Computed values

Task: estimate the SevenNet-l3i5 (machine-learned potential) result for a neutral interstitial F atom in ordered CuGa0.5Al0.5O2 (Pmma) (supercell size: 32 atoms, reference: pure elements).
Answer: defect formation energy -1.52 eV

Q: What does DFT-HSE06 give for YO2 (C2/m)?
A: The separation of the closest pair of atoms is 1.446 Å.

Task: estimate the MVS result for MgCu2Se2 (R-3m).
Answer: harmonic mean of the directional hole effective masses 0.618 m₀

Q: What does DFT-PBEsol give for substitutional Al on the Ge site in inverse Heusler Fe2CoGe (1/8 substitution)?
A: The DOS within ~0.4 eV of EF is 0.640 states/eV per atom, the spin polarization near the Fermi level is 1.91 %, the total spin moment ms of the cell is 39.31 μ_B and the highest spin magnetic moment among all atomic sites is 2.674 μ_B.

Q: What does DFT-PBEsol give for Ba2AuN(11-20) (R-3m) (d_slab = 14.0 Å)?
A: The E_vac − E_VBM is 2.63 eV.

Q: What does DFT-PBEsol give for Ti2Co3IrPt2 (C2/m)?
A: The magnetic moment per atom is 0.28 μ_B/atom.

Q: What does DFT (LDA) give for Mg2TaPt3 (P4/mmm) (remark: doubtful: it includes the strain energy of another functional's geometry)?
A: The heat of formation is -0.79 eV atom⁻¹.

Q: What does r2SCAN+D3(BJ) give for a neutral Te-site vacancy (site 5 of 6) in HfZrPtTe6 (P3m1) (36-atom supercell)?
A: The average outward breathing displacement of the defect's nearest neighbours is 0.117 Å and the maximum host-atom displacement is 0.118 Å.

Task: estimate the SOGGA result for HgZnSn2Sb4 (Ama2) (remark: doubtful: it includes the strain energy of another functional's geometry).
Answer: heat of formation 0.07 eV atom⁻¹

Task: estimate the DFT-HSE06 result for Pd6Au5Al(001) (Immm) (d_slab = 18.7 Å) (remark: doubtful: it includes the strain energy of another functional's geometry).
Answer: E_surf 1.08 J/m^2

Task: estimate the DFT (LDA) result for the (11-20) surface of Ba2PtNi (R3m) (6.5 Å film).
Answer: calculated energy gap 0.00 eV

Task: estimate the r2SCAN+rVV10 result for Y2NiAs2 (P63/mmc).
Answer: cell volume per atom 20.4 Å^3/atom

Task: estimate the OFR2 result for the (110) surface of BeGeN2 (I-42d) (8.9 Å film).
Answer: calculated energy gap 2.14 eV
In experiments on bulk BeGeN2 (Pmc21), the band gap is 4.9 eV (powder, diffuse reflectance).

Task: estimate the MS0 result for a neutral Hf-site vacancy in Hf4Mn (I4/m) (25-atom supercell, Hf-rich conditions) (remark: doubtful: it includes the strain energy of another functional's geometry).
Answer: defect formation energy 2.77 eV

Task: estimate the DFT (LDA) result for α-Sr2CrO4(001) (I4/mmm) (d_slab = 12.6 Å) (remark: doubtful: it includes the strain energy of another functional's geometry).
Answer: E_surf 0.79 J/m^2

Q: What does DFT-HSE06 give for a (101) film of ScAgAs2 (around 11 Å in thickness, indices relative to the ordered structure's axes)?
A: The DOS within ~0.2 eV of EF is 0.328 states/eV per atom.